Simulation summary

PBE+D3(BJ) predicts that Ag5CuSn6 [P-3m1, #164] (-0.5% biaxial strain in the (0001) plane) has a density of states N(E) averaged over approximately EF ± 0.4 eV of 0.352 states/eV per atom and an average in-plane stress (tensile positive) of -0.710 GPa.
r2SCAN+rVV10 gives cubic perovskite BaTiO3 a cell volume per atom of 13 A^3/atom. In experiments on it, the volume is 12.86 Å³/atom (diffraction).
PBE+D3(BJ) predicts that WMoN2Br2 [P-6m2] (at 5 GPa) has a cell volume per atom of 14 A^3/atom.
SevenNet-0 (machine-learned potential) gives L12 CuNi3 a Hill shear modulus of 63.00 GPa, an E_Hill of 169.5 GPa, a C11 of 231.2 GPa, a C12 of 158.2 GPa, a C44 of 90.85 GPa and a νH of 0.345.
TPSS gives Li5TiNAs2 [P4/mmm, #123] a formation energy per atom of -0.8 eV/atom.
rev-vdW-DF2 predicts that ordered GeS0.25Se0.5Te0.25 [Pm, #6] (+1% biaxial strain in the (001) plane) has a longest Ge–neighbour distance in the first coordination sphere of 2.830 Å and a (001) out-of-plane strain of -0.506 %.
DFT (PBEsol) gives Li2TaSbO6 [R-3] a me* of 0.64 m0.
MACE-MPA-0 (machine-learned potential) predicts that MoRe3 [P6_3/mmc, #194] has a formation energy per atom of 0.1 eV/atom.
EAM (force field) gives FePtNi6 [Fm-3m, #225] (+2% biaxial strain in the (111) plane) a strain energy of 9.903 meV/atom and an average in-plane stress (tensile positive) of 6.779 GPa.
DFT (PBEsol) gives LiNbS3 [R-3] a hole effective mass mh* harmonically averaged over directions of 0.768 m0.
DFT (PBE) predicts that ordered In0.5Ga0.5SnO3 [R3, #146] has a calculated VBM–CBM gap of 0.8 eV.
PBE0@PBE gives rutile GeO2 [P42/mnm] (+6.75% shear strain between [100] and [001]) a calculated smallest direct gap of 4.146 eV. Experiment gives unstrained GeO2 (rutile, P42/mnm) a band gap of 4.68 eV (10 K, optical absorption).